{"formula": "orthorhombic PbCl2", "xc": "rVV10", "lattice constant a [Å]": 7.642, "lattice constant b [Å]": 4.565, "lattice constant c [Å]": 9.163, "experiment": "a = 7.605 Å (compiled crystal data, on the paper's own axes)"}
{"formula": "VAgRb2S4", "sg": "Fddd, No. 70", "xc": "LDA", "lattice constant a [Å]": 5.616, "lattice constant b [Å]": 12.959, "lattice constant c [Å]": 22.298, "experiment": "a = 5.82, b = 13.359, c = 23.184 Å (diffraction, on the paper's own axes)"}
{"formula": "Mn5Si3-type Y5Si3", "xc": "HSE06+D3", "lattice constant a [Å]": 8.327, "lattice constant c [Å]": 6.242, "experiment": "a = 8.403, c = 6.303 Å (Mn5Si3 type)"}
{"formula": "LiBa4Ga5Se12", "sg": "P-421c", "xc": "r²SCAN0", "lattice constant a [Å]": 13.675, "lattice constant c [Å]": 6.539, "experiment": "a = 13.591, c = 6.515 Å (93 K, diffraction)"}
{"formula": "AlTiNi2", "sg": "Fm-3m, No. 225", "xc": "PBE", "lattice constant a [Å]": 5.898, "experiment": "a = 5.85 Å (L2_1 (Heusler))"}
{"formula": "KInS2", "sg": "C2/c", "xc": "HSEsol", "lattice constant a [Å]": 10.965, "lattice constant b [Å]": 10.963, "lattice constant c [Å]": 14.985, "cell angle β [degrees]": 101.03}
{"formula": "TbRbSe2", "sg": "R-3m, No. 166", "xc": "vdW-DF3-opt2", "lattice constant a [Å]": 4.203, "lattice constant c [Å]": 23.633, "experiment": "a = 4.22, c = 23.631 Å (153 K, X-ray diffraction)"}
{"formula": "RbYTe2O6", "sg": "Pnma, No. 62", "xc": "HSE06", "lattice constant a [Å]": 13.931, "lattice constant b [Å]": 6.024, "lattice constant c [Å]": 9.030, "experiment": "a = 13.728, b = 6.041, c = 8.632 Å (298 K, diffraction, on the paper's own axes)"}
{"formula": "InLi", "sg": "Fd-3m, No. 227", "xc": "HSE06", "lattice constant a [Å]": 6.816, "experiment": "a = 6.792 Å (NaTl type, 300 K)"}
{"formula": "rutile CrO2", "sg": "P42/mnm", "xc": "revPBE+D3", "lattice constant a [Å]": 4.424, "lattice constant c [Å]": 2.919, "experiment": "a = 4.419, c = 2.915 Å (rutile)"}
{"formula": "ZnTmCsTe3", "sg": "Cmcm, No. 63", "xc": "vdW-DF-cx", "lattice constant a [Å]": 4.328, "lattice constant b [Å]": 16.645, "lattice constant c [Å]": 11.436, "experiment": "a = 4.347, b = 16.712, c = 11.516 Å (153 K, diffraction, on the paper's own axes)"}
{"formula": "orthorhombic PtSi", "sg": "Pnma, No. 62", "xc": "OFR2", "lattice constant a [Å]": 5.614, "lattice constant b [Å]": 3.603, "lattice constant c [Å]": 5.928, "experiment": "a = 5.595, b = 3.603, c = 5.932 Å (diffraction, on the paper's own axes)"}
{"formula": "Co3CeB2", "sg": "P6/mmm, No. 191", "xc": "BLYP", "lattice constant a [Å]": 5.119, "lattice constant c [Å]": 3.059, "experiment": "a = 5.058 Å (298 K)"}
{"formula": "ZnSb2O6", "sg": "P42/mnm, No. 136", "xc": "r²SCAN+D3", "lattice constant a [Å]": 4.667, "lattice constant c [Å]": 9.277, "experiment": "a = 4.67, c = 9.24 Å (ordoñezite)"}
{"formula": "Pd3Gd", "sg": "Pm-3m, No. 221", "xc": "r2SCAN", "lattice constant a [Å]": 4.127, "experiment": "a = 4.092 Å (cubic AuCu3 type, 300 K, powder X-ray diffraction)"}
{"formula": "InCdCsTe3", "sg": "C2/c, No. 15", "xc": "r²SCAN+D3", "lattice constant a [Å]": 12.614, "lattice constant b [Å]": 12.614, "lattice constant c [Å]": 24.545, "cell angle β [degrees]": 97.38}